Simulation summary

| crystal | space group | system | theory | remark | result | measured |
|---|---|---|---|---|---|---|
| ScHfMo2Ga2 | Amm2 | - | PBEsol | - | volume 17.1 Å3/atom | - |
| Mo3Ir | No. 25 | - | AM05 | - | DOS within ~0.2 eV of EF 1.032 states/eV per atom; average band velocity magnitude at EF 3.619 10⁵ m/s | - |
| InGa3P2Sb2 | Pm | - | MACE-MPA-0 (machine-learned potential) | without LO-TO splitting | maximum zone-center phonon frequency (no LO-TO splitting) 312 cm⁻¹ | - |
| CdPbS2 | No. 115 | - | PBE | - | formation energy -0.46 eV atom⁻¹ | - |
| ThCr2Si2-type BaPd2As2 | No. 139 | - | PBE | - | formation energy -0.76 eV atom⁻¹ | - |
| CsSr2AsCl2 | No. 187 | - | PW91 | - | stiffness matrix element C13 9.53 GPa; stiffness matrix element C33 47.47 GPa; stiffness matrix element C44 8.33 GPa | - |
| CaMn4O8 | No. 166 | - | SevenNet-0 (machine-learned potential) | - | volume 13.5 Å3/atom | - |
| NbSnS2 | No. 194 | - | r2SCAN | - | length of lattice vector a 3.339 Å; unit-cell parameter c 17.41 Å; ρ_calc 5.447 g cm⁻³; mean NN distance 2.557 Å; minimum first-shell coordination distance d_min of Nb 2.475 Å; longest Nb bond length in the first coordination shell 2.475 Å | a = 3.324, c = 17.37 Å (hexagonal, Sn-intercalated NbS2), density = 5.51 g/cm³ (X-ray density, X-ray powder diffraction) |
| alpha-AuSe | - | relaxed from C2/m polymorph 2 | LDA | doubtful: it includes the strain energy of another functional's geometry | ΔE relative to C2/m (form 1) 8.71 meV atom⁻¹ | - |
| CdPt3 | No. 221 | - | PBE | doubtful | ν_VRH 0.373; aggregate compressional wave velocity VP 3.859 km s⁻¹ | - |
| ZrNiSi2 | P4/mmm | on the lattice of TiNiSi2 | WC | - | magnetic moment 0.00 μ_B/atom | - |
| face-centered cubic Co | - | - | r2SCAN | - | DOS within ~0.2 eV of EF 0.650 states/eV per atom; average band velocity magnitude at EF 5.385 10⁵ m/s; spin polarization near EF -60.30 %; highest spin moment of any atom 1.915 μ_B | Co (cubic close-packed (fcc), nanocrystalline, Fm-3m): ordered moment = 1.8 μB (film, 21.6 nm, for Co, 300 K, SQUID magnetometry) |
| HfNb3O8 | No. 47 | - | PBEsol | - | ρ_calc 6.797 g cm⁻³; mean NN distance 2.028 Å; length of lattice vector a 3.007 Å; unit-cell edge length b 6.862 Å; unit-cell parameter c 6.930 Å; average distance from the Nb site to its 6 nearest neighbors 2.052 Å | - |
| Hf2ZrTiS8 | - | sheet | HSEsol | - | calculated minimum direct band gap 1.472 eV | - |
| C15 CaPd2 | Fd-3m | - | PBE | - | DOS within ~0.2 eV of EF 0.534 states/eV per atom | - |
| IrWO5 | No. 38 | - | r2SCAN | - | volume 13.0 Å3/atom | - |
| In2AlP2Sb | No. 44 | - | PBE | doubtful: it includes the strain energy of another functional's geometry | formation energy -0.22 eV atom⁻¹ | - |
| Pb2SSe | P4/nmm | started as P4/nmm | MACE-MPA-0 (machine-learned potential) | doubtful: it includes the strain energy of another functional's geometry | formation energy -0.55 eV atom⁻¹ | - |
| PtNiAs | P4/nmm | on the lattice of RhNiAs | PBEsol | - | mean NN distance 2.359 Å; average distance from the Pt site to its 13 nearest neighbors 2.794 Å | - |
| CoNi2Fe | No. 119 | - | EAM (force field) | without LO-TO splitting | maximum zone-center phonon frequency (no LO-TO splitting) 313 cm⁻¹ | - |
| Ga2PAs | No. 115 | - | GFN1-xTB (tight binding) | - | stiffness matrix element C44 35.79 GPa; ν_VRH 0.298; theoretical Vickers hardness (Hv, empirical model) 4.456 GPa; aggregate compressional wave velocity VP 4.839 km s⁻¹; polycrystalline transverse sound velocity 2.595 km s⁻¹; Debye temperature from elastic wave velocities 302.3 K | - |
| Ca3Ga | No. 225 | at 6 GPa | LDA | - | volume 23.9 Å3/atom | - |
| Li2HgI4 | No. 82 | - | r2SCAN | - | hole effective mass (harmonic mean over directions) 0.747 mₑ | - |
| Si2C3 | No. 160 | - | vdW-DF | doubtful: it includes the strain energy of another functional's geometry | formation energy 0.45 eV atom⁻¹ | - |
| rock-salt NaBr | Fm-3m | - | r2SCAN+D3(BJ) | - | volume 25.6 Å3/atom | volume = 26.64 Å³/atom (diffraction) |
| HfFeB | No. 189 | - | MACE-MPA-0 (machine-learned potential) | - | bulk elastic modulus 197 GPa | - |
| Sr2TiSnO6 | No. 87 | - | PBE | - | formation energy -2.68 eV atom⁻¹ | - |
| Heusler MoCo2Si | No. 225 | - | WC | - | calculated bandgap energy 0.00 eV | - |
| Cd6S3SeTe2 | No. 156 | - | PBEsol | - | volume 28.3 Å3/atom | - |
| Nb3MoCo8 | No. 115 | at 3 GPa | r2SCAN | - | DOS within ~0.4 eV of EF 1.020 states/eV per atom; spin polarization near EF -10.48 %; highest spin moment of any atom 1.694 μ_B | - |
| 1T-SnSe2 | P-3m1 | at 3 GPa | LDA | - | calculated minimum direct band gap 0.742 eV | SnSe2 (CdI2 type, P-3m1) at ambient pressure: smallest direct gap = 1.97 eV (single crystal, 77 K, allowed direct transitions, optical absorption edge) |
| Ba2Zr2N3F3 | No. 99 | - | PBEsol | doubtful: the k-mesh, or the interpolation on it, may be too coarse | DOS within ~0.2 eV of EF 0.142 states/eV per atom | - |